WMoRe2 (#225) | r²SCAN | volume: 15.3 Å³/atom
Ca2Pt2Zn (#71) | r²SCAN | volume: 20.9 Å³/atom
ZrTi4N5 (#12) | r²SCAN | volume: 10.0 Å³/atom
YGe3 (Cmcm) | GGA-PBE | volume: 20.9 Å³/atom
BeAlReO6 (#4) | r2SCAN+rVV10 | volume: 12.6 Å³/atom
Na2PtO3 (#12) | r²SCAN | volume: 11.2 Å³/atom [measured: Na2PtO3 (C2/c): volume 11.23 Å³/atom (diffraction)]
CsAuCl2F (#139) | GGA-PBE | volume: 29.0 Å³/atom
La2HfSeS4 (#26) | r2SCAN+rVV10 | volume: 22.9 Å³/atom